## tetragonal TiV₅Mn₄ (P4/mmm, no. 123)
PBEsol results
average volume per atom: 12.0 Å3/atom

## triclinic ordered AgIn₀.₅Ga₀.₅Se₀.₅Te₁.₅ (P1, no. 1)
MACE-MPA-0 (machine-learned potential) results
average volume per atom: 31.8 Å3/atom

## hcp metallic lithium
HSE06 results
average volume per atom: 20.7 Å3/atom
observed: volume 21.34 Å³/atom (78 K, diffraction)

## ZnLaSn (I4/mmm)
PET-OMat-S (machine-learned potential) results
average volume per atom: 26.8 Å3/atom